Computed values

In2Sb2STe5, ultrathin sheet by HSE06@PBE (remark: doubtful) => electron affinity 4.68 eV
tungstenite (WS2) (#194) by rev-vdW-DF2 => volume 17.9 Å³ per atom; vs measured: volume = 17.68 Å³/atom (diffraction)
GeBiGaTe4, ultrathin sheet by DFT-PBE (remark: doubtful) => work function 4.92 eV
AgTaAs2 (#166) by DFT-PBE => density of states within about 0.2 eV of the Fermi level 0.366 states/eV per atom, mean Fermi velocity 4.181 10⁵ m/s
ScHO2 (#36), at 2 GPa by r2SCAN+rVV10 => electron effective mass 1.65 electron masses
W3S4Se2, ultrathin sheet by DFT-PBE (remark: doubtful) => ionization energy 5.76 eV
Ti2TaNi2PdGe3 (#38), +0.75% (001) biaxial strain by DFT-PBEsol => energy relative to the unstrained cell 1.408 meV/atom, mean in-plane stress, positive in tension 2.228 GPa
B2 LiMg (#221), at 6 GPa by PET-OMAD-S (machine-learned potential) (remark: without LO-TO splitting) => highest zone-center phonon 390 cm⁻¹